Simulation summary

Al5C3N (P63mc), compare: mixture; RPBE; volume V from the Hammer–Hansen–Nørskov functional (RPBE) 11.71 Å³/atom; RPBE formation energy -0.273 eV/atom [experiment: volume 11.22 Å³/atom (diffraction)]
FeS (P321, No. 150); HSE06; magnetic moment 0.00 μB per atom
CoF3 (C2/m, No. 12); r2SCAN+U; maximum local magnetic moment 3.10 μB; energy change from FM to the most stable non-FM ordering -158.4 meV per magnetic atom [experiment: CoF3 (rhombohedral VF3 type, R-3c): ordered moment 4.4 μB (for Co, neutron diffraction)]
Ti3TaC4 (I4/mmm, No. 139); r²SCAN; magnetic moment 0.00 μB per atom
CoSiF6 (R-3, No. 148); PBEsol+U+V (U and V by linear response); maximum atomic moment m_max within PBEsol+U+V 2.66 μB
SiCl4 (P21/c); r2SCAN+D4; ρ 1.99 g/cm3; energy relative to the most stable decomposition products -358 meV/atom [experiment: SiCl4 (phase not stated): density 1.9 g/cm³ (176 K, solid)]
KCuGa2Ge2 (R-3m, No. 166); HSE06+D3; calculated bandgap energy 0.00 eV
Ba3Mg2Sb2Te2 (R-3m, No. 166); HSE06; mean atomic volume 37.3 Å³/atom
CuCoF6 (P21/c); r2SCAN+U; mean atomic volume 11.5 Å³/atom
Cs2NbOF5 (I4mm, No. 107); HSE06; calculated bandgap energy 6.33 eV
Cs2Co2O5 (P1); r2SCAN+U; maximum local magnetic moment 2.79 μB; volume magnetization μ0M 0.00 T; energy change from FM to the most stable non-FM ordering -403 meV per magnetic atom
SrInGaH2 (P3m1, No. 156); r²SCAN; ρ 5.15 g/cm3; energy relative to the most stable decomposition products 16 meV/atom; cohesion energy 2.78 eV/atom; total DOS at the Fermi energy 0.04 per eV per atom
TiSnO3 (R-3, No. 148); HSE06; calculated Eg^dir 2.69 eV
Sr2AsF (Cmcm, No. 63); r²SCAN; ρ 3.87 g/cm3; energy relative to the most stable decomposition products 97 meV/atom; cohesion energy 4.17 eV/atom
Z-phase CrTaN (P4/nmm, No. 129); r²SCAN; ρ 12.30 g/cm3; energy relative to the most stable decomposition products 83 meV/atom; cohesion energy 6.23 eV/atom; total DOS at the Fermi energy 0.30 per eV per atom
LuScO3 (R-3, No. 148); GGA-PBE; mean atomic volume 12.9 Å³/atom